DFT results

Crystal	Space group	Case	Theory	Remark	Result	measured
triclinic Pd4Ni2Co6Fe3	P1, no. 1	-	PET-OMat-S (machine-learned potential)	without LO-TO splitting	highest phonon wavenumber at q = 0 (without LO–TO splitting) 250 cm-1	-
rhombohedral GaBiO3	R-3c, no. 167	-	MS0	-	volume per atom 12 Å3/atom	-
GeSi8C	R3m	-1.5% uniaxial strain along [11-20]	SevenNet-l3i5 (machine-learned potential)	-	volume per atom 19 Å3/atom	-
SnB2VO6	R-3	-	PBEsol	-	volume per atom 11 Å3/atom	-
hexagonal scandium monotelluride	P6_3/mmc, no. 194	ε_biax = +1% in the (0001) plane	LDA	-	volume per atom 24 Å3/atom	unstrained ScTe (P63/mmc): volume = 24.71 Å³/atom (293 K, diffraction)
orthorhombic GaAu2Ni3	Cmmm, no. 65	-	PBEsol	-	electronic DOS in a window of about ±0.2 eV centered on the Fermi energy 0.545 states/eV per atom	-
chalcopyrite silver indium telluride	-	(100) biaxial strain, ε_∥ = +1%, ε_⊥ = 0	r2SCAN	-	energy difference ΔE with respect to the unstrained lattice 1.809 meV/atom; average in-plane stress (σ_xx + σ_yy)/2 (tensile > 0) 0.860 GPa	-
tetragonal In2ZnTi	P4/mmm, no. 123	-	PBEsol	-	K_0 96 GPa	-
orthorhombic Cu3Pd2Co2	Imm2, no. 44	with the lattice vectors of Co2Pd2Ni3	PBEsol	-	mean nearest-neighbor separation 2.504 Å; Cu-site bond length averaged over the 12 nearest neighbours 2.546 Å	-
hexagonal CoCuGe	P-62m, no. 189	-	PET-OMat-S (machine-learned potential)	-	enthalpy of formation -0.1 eV per atom	-
V4S2Te3Se3	Pm	-	r2SCAN	-	electronic DOS in a window of about ±0.4 eV centered on the Fermi energy 0.355 states/eV per atom; spin polarisation near the Fermi level 6.83 %; highest spin magnetic moment among all atomic sites 1.171 Bohr magnetons	-
Co3CuAl4	P3m1	-	rVV10	-	volume per atom 13 Å3/atom	-